Computed values

## monoclinic aluminium niobate, uniaxial ε_[100] = +1%, ε⊥ = 0
DFT (PBE) results
remark: doubtful
electron effective mass: 1.45 m_0

## δ-titanium dihydride, +2.4% [111] uniaxial strain
DFT (r2SCAN) results
volume per atom: 7.1 Å³/atom
measured: unstrained TiH2 (Fm-3m): volume 7.42 Å³/atom (diffraction)

## wurtzite cadmium(II) selenide in P6_3mc, uniaxial ε_[0001] = +1%, ε⊥ = 0
DFT (PBE) results
nearest-neighbor distance averaged over all atoms: 2.692 Å
shortest bond length from Se to its first coordination sphere: 2.692 Å
d_max from Se to its first coordination shell: 2.703 Å

## TaNbW2 in P2/m, +1.5% [010] uniaxial strain
DFT (PBE) results
d_max from Ta to its first coordination shell: 2.826 Å
mean transverse strain ε_trans: -0.570 %

## In2BPAs2 in I-4m2
DFT (PBE) results
remark: without LO-TO splitting
top zone-centre optical mode: 536 1/cm

## Pb3Ge3WO12 in R3, (0001) plane strained biaxially by -2%
PET-OMat-S (machine-learned potential) results
strain-induced change in total energy: 2.015 meV atom⁻¹
average in-plane stress (σxx + σyy)/2 (tensile > 0): -0.858 GPa

## NaLiTe2 in P6_3/mmc, (0001) plane strained biaxially by +0.75%
DFT (PBEsol) results
volume per atom: 27.8 Å³/atom

## 2H-gallium(III) arsenide
PET-OMAD-S+D3(BJ) (machine-learned potential) results
volume per atom: 22.0 Å³/atom
measured: GaAs (F-43m): volume 22.59 Å³/atom (diffraction)

## hexagonal lanthanum(III) oxide, (0001) biaxial strain, ε∥ = +3%, ε⊥ = 0
DFT (PBEsol) results
nearest-neighbor distance averaged over all atoms: 2.477 Å
shortest bond length from La to its first coordination sphere: 2.406 Å
d_max from La to its first coordination shell: 2.763 Å

## isoferroplatinum (Pt3Fe)
DFT (PBEsol) results
remark: not the ground state
B0: 260 GPa

## SbSBr (antimony sulfide bromide) in Pnma, cell parameters taken from SbSI
rev-vdW-DF2 results
electron effective mass: 0.42 m_0

## wurtzite boron nitride, (10-10) plane strained biaxially by +1.6%
DFT (PBEsol) results
volume per atom: 6.1 Å³/atom
measured: unstrained BN (F-43m): volume 5.91 Å³/atom (diffraction)

## GeSiO4 in C2221, +2% uniaxial strain along [001]
DFT (PBEsol) results
electron effective mass: 0.53 m_0

## InGaZnO4 (indium gallium zinc oxide) in R3m
DFT (PBEsol) results
electron effective mass: 0.19 m_0
measured: InGaZnO4 (R-3m): electron mass 0.2 m_e (Seebeck coefficient against carrier density)

## Cu7Zn in P2/m, -1% [100] uniaxial strain
DFT (r2SCAN) results
average DOS within approximately ±0.2 eV of the Fermi level: 0.307 states/eV per atom

## Cr3PtN in Pm-3m, no spin
rSCAN results
average DOS within approximately ±0.4 eV of the Fermi level: 1.262 states/eV per atom

## HfZrO4 (hafnium zirconate) in I-4m2
DFT (LDA) results
formation energy: -3.77 eV per atom

## Nb in Im-3m
DFT (LDA) results
B0: 189 GPa
measured: bulk modulus 175.7 GPa (isothermal, diamond anvil cell XRD)

## FeNi5 in P-3m1, -2.4% [0001] uniaxial strain
DFT (PBE) results
mean transverse strain ε_trans: 0.614 %

## KSrLaWO6 in F-43m
PET-OMat-S (machine-learned potential) results
volume per atom: 16.0 Å³/atom

## CrFePtNi in Pmm2, (100) biaxial strain, ε∥ = +1.5%, ε⊥ = 0
DFT (PBEsol) results
calculated energy gap: 0.00 eV

## BiAs in P63mc
WC results
remark: doubtful: it includes the strain energy of another functional's geometry
energy per atom referenced to the R3m structure: 163.6 meV atom⁻¹

## TiTaRu2 in P4/mmm
DFT (r2SCAN) results
volume per atom: 15.1 Å³/atom

## SnGeSi2O8 in Imm2
HSE06@PBE results
calculated energy gap: 4.47 eV

## Ge2ZrO6 in Immm
DFT (PBEsol) results
remark: without LO-TO splitting
top zone-centre optical mode: 673 1/cm

## Sc2Y2AlN5 in R3m
DFT (PBEsol) results
volume per atom: 11.8 Å³/atom

## WMo3Se8 in Pmm2
r2SCAN+rVV10 results
formation energy: -0.72 eV per atom

## WReS4 in Cm, (100) biaxial strain, ε∥ = +3%, ε⊥ = 0
r2SCAN+D3(BJ) results
remark: doubtful: the average over energy may be far from the value at the Fermi level itself, and can even change the other way
average DOS within approximately ±0.2 eV of the Fermi level: 0.426 states/eV per atom

## KSbO3 in R-3
DFT (r2SCAN) results
remark: doubtful
mh* (harmonic average over directions): 5.246 m_0

## In2AlP2As in P3m1
r2SCAN+D4 results
volume per atom: 24.5 Å³/atom

## Ag2Li2Cl3Br in Pmm2
PBE+D3 results
electron effective mass: 0.37 m_0

## FeCo3 in C2/m
DFT (PBE) results
cell length a: 8.310 Å
b: 2.513 Å
lattice parameter c: 4.325 Å
density: 8.692 g/cm3
nearest-neighbor distance averaged over all atoms: 2.478 Å
lattice parameter β (conventional cell): 100.2 degrees